With r2SCAN+rVV10, we obtain for Y$_2$NbS$_5$ (Pnma, orthorhombic) (no spin) a density of 4.59 g/cm³, a cohesive energy of 5.75 eV/atom and a states at Fermi level of 0.884 per eV per atom.
With rev-vdW-DF2, we obtain for NO2 (P-1) a density of 1.97 g/cm³ and an energy above competing phases of 78 meV/atom. As measured, NO2 (solid, Im-3) has a density of 1.979 g/cm³ (78 K).
Calculations on Mn$_3$Si (Pm$\bar{3}$n, cubic) with r2SCAN yield a volume of 12.7 Å³ per atom. Experiment gives Mn3Si (Fm-3m) a volume of 11.71 Å³/atom (diffraction).
With r2SCAN, we obtain for Na$_2$B$_6$Se$_3$ (R$\bar{3}$c, rhombohedral) an energy of formation of -0.39 eV per atom.
Calculations on Cu$_2$MoO$_4$F$_2$ (Pbcn, orthorhombic) with r2SCAN yield an energy of formation of -1.70 eV per atom.
Calculations on Ni$_3$AlSi$_2$(11$\bar{2}$1) (P6/mmm, hexagonal) (no spin) with r2SCAN yield a work function of 4.77 eV.
Calculations on Co$_5$Al$_2$Te$_3$ (P4/mmm, tetragonal) with r2SCAN+rVV10 (remark: the magnetic order is undecided) yield a largest atomic moment of 2.06 μB, a magnetisation of 0.00 T, a size of the spin polarisation at Fermi level of 0.00 % and a lead of parallel spins over the best other order of -1 meV per magnetic atom.
With HSE06+D3, we obtain for Ti$_8$Cu$_3$Te (C2/m, monoclinic) a net moment of 0.00 μB per atom.
With r2SCAN+rVV10, we obtain for BiRu$_3$O$_9$(10$\bar{1}$2) (P3c1, trigonal) (remark: may be polar) a surface energy of 0.92 J/m².
With r2SCAN, we obtain for Fe$_4$Rh$_3$Pt (I4/mmm, tetragonal) a volume of 13.5 Å³ per atom.
Calculations on BeInAl2SiN5 (Cc) with HSE06 yield a net moment of 0.00 μB per atom.
Calculations on P$_2$S$_5$ (C2, monoclinic) with TASK yield a computed excess of the least direct gap over the band gap in TASK of 0.24 eV.